Calculated properties

When MgMnO2 [P3m1] is calculated with PBE (remark: not the ground state), the lattice parameter along the a axis is 3.347 Å, the lattice constant c is 5.340 Å, the ρ is 3.566 g cm⁻³ and the average distance from each atom to its closest neighbor is 2.014 Å.

We ran PET-OMat-S (machine-learned potential) on Pb2Hf2N3F3 [Pmmm] (at 8 GPa) and found that its volume per atom is 14.3 Å^3/atom.

When orthorhombic Hf1 O8 Sn1 Zr2 [Amm2, #38] (+2.25% shear strain between [001] and [100]) is calculated with PBEsol, the average distance from each atom to its closest neighbor is 2.046 Å, the distance from tin to the closest atom in its first coordination shell is 2.046 Å and the distance from tin to the furthest atom in its first coordination sphere is 2.069 Å.

When tetragonal Hf1 O3 Pb1 [I4/m, #87] (+2% biaxial strain in the (001) plane) is calculated with PBEsol, the (001) out-of-plane strain is -0.625 %.

We ran PET-OMat-S (machine-learned potential) on tetragonal Al1 As2 Ga2 P1 [I-4m2, #119] and found that its E_f is -0.40 eV/atom.

We ran PBEsol on tetragonal Ge1 O3 Ti1 [P4mm, #99] (remark: without LO-TO splitting) and found that its maximum zone-center phonon frequency (no LO-TO splitting) is 822 cm⁻¹.

We ran MACE-MPA-0 (machine-learned potential) on rhombohedral ordered Mg0.75Zn0.25O [R-3m, #166] (+1% uniaxial strain along [11-20], other dimensions held) and found that its lowest optical-branch frequency at the BZ center (negative for an imaginary mode) is 111.5 cm⁻¹.

Experiment gives unstrained OsP2 (Pnnm) a volume of 14.45 Å³/atom (120 K, diffraction). We ran LDA on marcasite-type OsP2 [Pnnm, #58] (-2% uniaxial strain along [100]) and found that its volume per atom is 14.4 Å^3/atom.

When monoclinic Co3 F8 Zn1 [P2/m, #10] is calculated with r2SCAN (remark: doubtful: it includes the strain energy of another functional's geometry), the E_f is -2.31 eV/atom.

When a 2D sheet of ordered SnS0.5Se1.5 is calculated with r2SCAN (remark: doubtful), the CBM effective mass is 0.34 m_e.

When monoclinic Ba2 La1 Nb1 S6 [C2/m, #12] is calculated with PBE, the CBM effective mass is 0.49 m_e.

When PtCuAl2 [P3m1] is calculated with SevenNet-0 (machine-learned potential) (remark: without LO-TO splitting), the maximum zone-center phonon frequency (no LO-TO splitting) is 405 cm⁻¹.

We ran PBE on hexagonal GdH3O3 and found that its maximum site-projected spin moment is 6.792 μB.

When cubic Ca1 O6 Pb1 Sn1 Ti1 [F-43m, #216] is calculated with MACE-MPA-0 (machine-learned potential), the volume per atom is 12.9 Å^3/atom.

We ran PBE on monoclinic B3 Ir7 Mn5 [P2/m, #10] and found that its maximum site-projected spin moment is 3.600 μB.

When rhombohedral Co1 Ni1 Si4 [R-3m, #166] (+2% uniaxial strain along [11-20]) is calculated with MACE-MPA-0 (machine-learned potential), the strain energy is 2.934 meV atom⁻¹ and the uniaxial stress (tension positive) is 3.546 GPa.

When hexagonal Mo1 Te4 Zr1 [P-6m2, #187] is calculated with rev-vdW-DF2, the average DOS within approximately ±0.2 eV of the Fermi level is 0.348 states/eV per atom, the ħω_p (directional average) is 1.948 eV, the ab-plane unscreened plasma frequency is 2.341 eV, the ωp ∥ c is 0.658 eV, the directionally averaged resistivity–mean free path product is 45.21 10⁻¹⁶ Ω m² and the resistivity–mean free path product in the basal plane is 31.39 10⁻¹⁶ Ω m².

We ran PET-OMat-S (machine-learned potential) on trigonal F6 Ti1 Tl2 [P-3m1, #164] and found that its volume per atom is 17.4 Å^3/atom.

When hexagonal ordered W0.25Mo0.75S2 [P-6m2, #187] is calculated with GFN1-xTB (tight binding) (remark: doubtful: it relaxed to a cell whose proportions differ from the given one's by over 8%), the CBM effective mass is 0.90 m_e.

We ran SCAN on tetragonal Hf1 O6 Pb2 Sn1 [P4mm, #99] and found that its theoretical direct band gap is 2.968 eV.

When K2LaLuTe4 [C2/m] is calculated with MACE-MPA-0+D3(BJ) (machine-learned potential), the bulk modulus B0 is 27 GPa.

When monoclinic Mo2 Re2 S5 Se3 [Pm, #6] (+0.8% uniaxial strain along [010]) is calculated with PBE+D3(BJ), the volume per atom is 18.0 Å^3/atom.

When monoclinic Ge1 Ni3 Si2 [P21/m, #11] is calculated with PBEsol, the theoretical electronic band gap is 0.00 eV.

When monoclinic Al4 Ga1 In1 N6 [Cm, #8] is calculated with PET-MAD-S 1.6 (machine-learned potential), the volume per atom is 11.4 Å^3/atom.

We ran PET-OMAD-S (machine-learned potential) on orthorhombic ordered In0.4Ga0.6As [Imm2, #44] (-0.8% biaxial strain in the (001) plane) and found that its volume per atom is 24.6 Å^3/atom.

When tetragonal Ag2 Ba1 Hf1 Sb4 [P4mm, #99] is calculated with LDA, the ρ is 8.600 g cm⁻³, the average distance from each atom to its closest neighbor is 2.940 Å, the lattice parameter along the a axis is 4.265 Å, the lattice constant c is 10.81 Å and the mean distance between the hafnium site and the 12 closest atoms is 3.154 Å.

When hexagonal Eu2 Ru1 Si3 [P6/mmm, #191] is calculated with PBE+U, the E_f is -0.41 eV/atom.

When hexagonal Ag9 Ni1 [P-6m2, #187] is calculated with MACE-MPA-0 (machine-learned potential), the VRH shear modulus G is 29.50 GPa, the Hill-averaged Young's modulus is 79.31 GPa, the c11 is 131.0 GPa, the c12 is 74.65 GPa, the c13 is 51.57 GPa and the c33 is 146.7 GPa.

We ran PBE on monoclinic Cu2 Ni1 Sn1 [Pm, #6] and found that its average DOS within approximately ±0.2 eV of the Fermi level is 0.431 states/eV per atom.

Measurements on Ga2O3 (alpha (corundum, rhombohedral), R-3c) find an electron mass of 0.316 m_e (film, along c, infrared ellipsometry). We ran LDA on α-Ga2O3 [R-3c, #167] (-1% uniaxial strain along [0001]) and found that its CBM effective mass is 0.24 m_e.

In the lab, Ru (A3, P63/mmc) shows a Debye temperature of 580 K. In the lab, Ru (P63/mmc) shows a longitudinal speed of sound of 6728 m/s (polycrystal, 293 K). In the lab, Ru (hcp, P63/mmc) shows a Poisson's ratio of 0.25 (298 K, annealed) and a transverse speed of sound of 3740 m/s. When fcc Ru is calculated with PBE, the c44 is 240.8 GPa, the VRH Poisson's ratio is 0.252, the longitudinal acoustic velocity (polycrystalline average) is 6.741 km s⁻¹, the isotropic aggregate VS is 3.879 km s⁻¹ and the ΘD (elastic) is 534.3 K.

We ran LDA on cubic O7 Ta2 Zn2 [Fd-3m, #227] and found that its theoretical electronic band gap is 1.56 eV.